DFT results

| Compound | Symmetry | Case | Functional | Remark | Atomic volume [A^3/atom] | experiment |
|---|---|---|---|---|---|---|
| Hg<sub>2</sub>Be<sub>3</sub>Se<sub>3</sub>Te<sub>2</sub> | Cm | uniaxial [010] strain of -2% | DFT (PBEsol) | - | 22.9 | - |
| Zn5HgS6 | P1 | - | Stillinger-Weber (force field) | doubtful: it relaxed to a cell whose proportions differ from the given one's by over 8% | 19.6 | - |
| TaW<sub>5</sub>Mo<sub>4</sub> | P4/mmm | biaxially strained by +3% in the (001) plane | DFT (PBEsol) | - | 16.3 | - |
| C<sub>12</sub>Cl<sub>8</sub>N<sub>4</sub>S<sub>2</sub> | C2/m | - | r2SCAN+D3(BJ) | - | 16.7 | - |
| B<sub>3</sub>Al<sub>4</sub>As<sub>6</sub>Sb | Imm2 | - | r2SCAN meta-GGA | - | 19.5 | - |
| Pb4Sn3S7 | Imm2 | -1.5% uniaxial strain along [100] | PET-OMat-S (machine-learned potential) | - | 26.0 | - |
| LuVNO | P4/mmm | +1.5% biaxial strain in the (001) plane | PET-OMat-S (machine-learned potential) | - | 12.5 | - |
| Ca3Mg2Au2P4 | P-3m1 | - | DFT (PBEsol) | - | 20.7 | - |
| Ga<sub>3</sub>Al<sub>5</sub>PAs<sub>7</sub> | R3m | - | PET-OMat-S (machine-learned potential) | - | 23.3 | - |
| Al7P4Sb3 | R3 | - | HSE06 hybrid DFT | - | 23.8 | - |
| In<sub>5</sub>SnSb<sub>2</sub>AsTe | P1 | - | MACE-MPA-0 (machine-learned potential) | - | 35.1 | - |
| TiTe3 | P4/mmm | - | SCAN+rVV10 | - | 28.2 | - |
| C22H14N2 | P21/c | at 3 GPa | r2SCAN+D3(BJ) | - | 8.0 | C22H14N2 (P21/c) at ambient pressure: volume = 9.59 Å³/atom (293 K, diffraction) |
| Mg2HgZnS4 | R3m | R3m order with 40% unlike pairs | r2SCAN meta-GGA | - | 22.6 | - |
| PtCoO<sub>2</sub> delafossite | - | uniaxial [1-100] strain of -3% | HSE06 hybrid DFT | - | 10.0 | - |
| V<sub>3</sub>Mn<sub>2</sub>ReCo<sub>3</sub>Pt<sub>3</sub> | P-1 | biaxially strained by +0.75% in the (100) plane | PET-OMat-S (machine-learned potential) | - | 13.0 | - |
| Ag<sub>2</sub>HfS<sub>2</sub>Se | C2/m | - | PET-OMAD-S (machine-learned potential) | - | 22.0 | - |
| Nb<sub>3</sub>Si<sub>2</sub> | P4/mbm | biaxially strained by -1.6% in the (100) plane | MACE-MPA-0 (machine-learned potential) | - | 15.4 | - |
| Ta2FeIr3 | Cmmm | - | PET-OMat-S (machine-learned potential) | - | 14.9 | - |
| Rb<sub>2</sub>MgF<sub>2</sub>I<sub>2</sub> | I4/mmm | - | OFR2 | - | 25.7 | - |
| B<sub>5</sub>PAs<sub>3</sub>Sb | R3m | - | HSE06 hybrid DFT | - | 14.0 | - |
| CaCoS2O8 | C2/m | +1% uniaxial strain along [100] | MACE-MPA-0 (machine-learned potential) | - | 13.1 | - |
| HNiSe<sub>2</sub> | Pmn2<sub>1</sub> | - | rev-vdW-DF2 | - | 16.9 | - |
| rock-salt ZrC | Fm-3m | - | optB88-vdW | - | 13.1 | volume = 12.98 Å³/atom (298 K, diffraction) |
| TaCo<sub>4</sub>Al<sub>5</sub> | P4/mmm | biaxially strained by +1% in the (001) plane | HSE06 hybrid DFT | - | 12.3 | - |
| CsKH<sub>2</sub>Br<sub>4</sub> | I422 | - | SCAN | - | 31.4 | - |
| fcc Ar | Fm-3m | at 1.5 GPa | r2SCAN+D3(BJ) | - | 29.9 | - |
| Cd<sub>3</sub>Hg<sub>2</sub>Te<sub>5</sub> | Imm2 | - | r2SCAN meta-GGA | - | 35.4 | - |
| Fe10SnPb | C2/m | - | r2SCAN meta-GGA | - | 13.5 | - |
| NaSn<sub>2</sub>Te<sub>3</sub> | Immm | - | r2SCAN meta-GGA | - | 31.1 | - |
| Ge | P6/mmm | - | r2SCAN meta-GGA | - | 18.6 | Ge (Fd-3m): volume = 22.64 Å³/atom (298 K, diffraction) |
| Ta<sub>3</sub>Nb<sub>7</sub> | C2/m | - | HSE06 hybrid DFT | - | 17.9 | - |